{"compound": "Li3CoMn2O6", "space_group": "#5", "method": "r2SCAN", "mass per unit volume [g/cm³]": 4.50, "ΔE vs. competing phases [meV per atom]": 43, "E_coh [eV per atom]": 4.76}
{"compound": "Hg2GeSiP4", "space_group": "I-4", "method": "r2SCAN", "formation enthalpy [eV per atom]": -0.06}
{"compound": "Ca3ZrTi2(BO3)6", "space_group": "#147", "system": "neutral V_O, O-rich", "method": "r2SCAN", "E_form [eV]": 6.22}
{"compound": "Sc2CdO", "space_group": "#166", "system": "(10-11) face", "method": "r2SCAN", "surface energy per unit area [J/m^2]": 1.18}
{"compound": "Zr15NbO32", "space_group": "P1", "method": "r2SCAN", "remark": "the magnetic order is undecided", "magnetic moment per atom [μ_B/atom]": 0.02}
{"compound": "ordered Sn0.5Ge0.5", "space_group": "#216", "method": "r2SCAN", "minimum anti-site pair energy [eV]": 0.16}
{"compound": "Y2AlTe", "space_group": "#166", "method": "r2SCAN", "modulus of rigidity [GPa]": 30, "Young modulus [GPa]": 77}
{"compound": "olivine-type beryllium aluminum oxide", "system": "(121) face", "method": "r2SCAN", "ionization energy [eV]": 7.18}
{"compound": "Ti15TaS32", "space_group": "R-3m", "system": "(02-21) surface", "method": "r2SCAN", "workfunction [eV]": 4.17}
{"compound": "SrBi2O6", "space_group": "#162", "method": "r2SCAN+rVV10", "modulus of rigidity [GPa]": 39, "Young modulus [GPa]": 101}
{"compound": "Ge2SiAs3", "space_group": "#12", "method": "r2SCAN+rVV10", "magnetic moment per atom [μ_B/atom]": 0.00}
{"compound": "CuGaO2 (copper gallium oxide)", "space_group": "#33", "method": "r2SCAN", "r2SCAN-calculated ε_inf": 5.69}
{"compound": "Zr3PbC", "space_group": "#63", "method": "r2SCAN", "V/N [Å3/atom]": 19.5}
{"compound": "RbAgHfTe3", "space_group": "P21/m", "method": "r2SCAN+rVV10", "V/N [Å3/atom]": 31.8, "measured": "volume 31.51 Å³/atom (diffraction)"}
{"compound": "CeAgCd", "space_group": "#194", "method": "r2SCAN", "V/N [Å3/atom]": 23.6}
{"compound": "TiNbSbO6", "space_group": "#14", "method": "r2SCAN", "V/N [Å3/atom]": 12.3}
{"compound": "WSb2O6", "space_group": "#12", "method": "G0W0 from r2SCAN", "calculated G₀W₀ quasiparticle band gap [eV]": 3.08, "measured": "WSb2O6 (P-1): band gap 2.42 eV (nanostructure, UV-vis absorption edge of a suspension)"}
{"compound": "La2N", "space_group": "R-3m", "system": "(10-14) surface", "method": "r2SCAN+rVV10", "workfunction [eV]": 2.80}
{"compound": "LaIr2In7", "space_group": "#139", "method": "r2SCAN", "mass per unit volume [g/cm³]": 9.37, "ΔE vs. competing phases [meV per atom]": 29, "E_coh [eV per atom]": 3.92, "density of states at the Fermi level [per eV per atom]": 0.52}
{"compound": "Cu72Si23Bi", "space_group": "#187", "method": "r2SCAN", "mass per unit volume [g/cm³]": 7.95, "ΔE vs. competing phases [meV per atom]": 46, "E_coh [eV per atom]": 4.09, "density of states at the Fermi level [per eV per atom]": 0.27}
{"compound": "Ti2AlO", "space_group": "#194", "system": "neutral V_O", "method": "r2SCAN", "change in net spin moment caused by a single vacancy [μB]": 0.00}
{"compound": "ScCuSi", "space_group": "#189", "system": "(20-21) face", "method": "r2SCAN", "surface energy per unit area [J/m^2]": 1.67}
{"compound": "MnCoGa", "space_group": "#129", "method": "r2SCAN", "mass per unit volume [g/cm³]": 8.15, "ΔE vs. competing phases [meV per atom]": 40, "E_coh [eV per atom]": 3.81, "density of states at the Fermi level [per eV per atom]": 0.44}
{"compound": "ZrGe2O6", "space_group": "#162", "method": "HSEsol", "V/N [Å3/atom]": 10.2}